| compound | space group | case | functional | remark | result | lab value |
|---|---|---|---|---|---|---|
| As2Li3Y | P-3m1 | - | HSE06 | - | calculated bandgap energy 0.64 eV | - |
| AgAu3O6 | P1 | - | SevenNet-l3i5 (machine-learned potential) | - | transverse wave speed cT in a polycrystalline solid 1.828 km/s; Debye temperature from elastic wave velocities 252.3 K | - |
| AgNi8Y3 | Cm | - | HSE06 | - | density of electronic states g(E) within roughly 0.4 eV on either side of the Fermi level 0.519 states/eV per atom | - |
| BaZn2(110) | Imma | 6.3 Å film | PBEsol | - | work function φ 2.73 eV | - |
| AsIn4PSb2 | P3m1 | - | PBEsol | - | formation energy -0.09 eV/atom | - |
| GePdSe3 | C2/m | - | PBEsol0 | - | calculated largest spacing between adjacent energy levels near the Fermi level 2.216 eV; calculated gap between the highest occupied and lowest unoccupied levels 2.216 eV | - |
| RbAgPtF6 | P312 | neutral Li interstitial, 27-atom cell | HSE12s | doubtful | net spin magnetic moment per cell 0.000 μB; largest on-site spin moment 0.002 μB | - |
| GaNiRu2Sc4 | R-3m | - | LDA | - | density of electronic states g(E) within roughly 0.4 eV on either side of the Fermi level 0.569 states/eV per atom | - |
| AsCNbTa | P-3m1 | Si at the As position (Si_As), 1 in 8 | r2SCAN+SOC | - | substitution energy 0.59 eV | - |
| Re3S3Se2Te | Cm | - | r2SCAN+rVV10 | - | avg. distance from Re to its 6 NNs 2.495 Å | - |
| CdPb3SnTe5(010) | Cm | 6.7 Å film | r²SCAN | - | E_vac − E_CBM 4.19 eV | - |
| InPdU | P31m | neutral missing U atom (V_U), 27-atom cell, from the pure elements | PBEsol | - | formation enthalpy 0.95 eV | - |
| Ca2Au2Mg3ZnGa2 | C2 | - | PET-MAD-S 1.6 (machine-learned potential) | doubtful: the cell and its end members may not have kept one structure | ΔE_mix vs. I4mm CaAuZn2Ga and I4mm CaAuMg2Ga 0.363 meV atom⁻¹ | - |
| lutetium pyrosilicate | C2/m | - | r²SCAN | - | a 6.769 Å; unit cell dimension b 8.855 Å; c-axis length 4.734 Å; theoretical density 6.201 g/cm^3; avg. NN distance rNN 1.734 Å; β angle of the conventional unit cell 102.0 deg | a = 6.762, b = 8.835, c = 4.711 Å (293 K, X-ray diffraction, on the paper's own axes), density 6.23 g/cm³ (thortveitite type, monoclinic) |
| AuRu2Y5 | Fmmm | Pd at the Au position (Pd_Au), 1 in 4 | optB86b-vdW | - | density of electronic states g(E) within roughly 0.4 eV on either side of the Fermi level 0.811 states/eV per atom | - |
| CoFe3Mn(100) | Imm2 | 4.8 Å film | r²SCAN | doubtful: the cells may differ in a second way, such as a distortion that only some of them made, so their differences needn't come from the stated change | work function φ 4.00 eV | - |
| CaGe2Zn3 | C2/m | - | PBEsol | - | bulk elastic modulus 63 GPa | - |
| GeS2Sc3 | P-3m1 | Ta at the Sc position (Ta_Sc) (next to 6 S), 8.33% Ta | r²SCAN | - | density of electronic states g(E) within roughly 0.4 eV on either side of the Fermi level 0.386 states/eV per atom | - |
| BaNb4O6 | P4/mmm | - | r2SCAN+D3(BJ) | - | density of electronic states g(E) within roughly 0.4 eV on either side of the Fermi level 0.230 states/eV per atom | - |
| L12 Pd3Sn | Pm-3m | Ni substituting for Pd, 1 in 24 | HSE06 | doubtful: it includes the strain energy of another functional's geometry | substitution energy 0.90 eV | - |
| C5HfTi4 | R-3m | neutral missing C atom (V_C) (site 1 of 3), 40-atom cell | r2SCAN+SOC | - | density of electronic states g(E) within roughly 0.4 eV on either side of the Fermi level 0.176 states/eV per atom | - |
| Al3As6B2In | P1 | Pb at the Al position (Pb_Al) (site 2 of 3), 1 in 6 | r²SCAN | - | substitution energy 2.41 eV | - |
| TaNi | P4/nmm | - | TM | - | density of electronic states g(E) within roughly 0.2 eV on either side of the Fermi level 0.537 states/eV per atom; mean carrier speed at the Fermi energy 4.304 10⁵ m/s | - |
| CaGaPdZn | R3m | - | HSE06 | doubtful: it includes the strain energy of another functional's geometry | formation energy -0.60 eV/atom | - |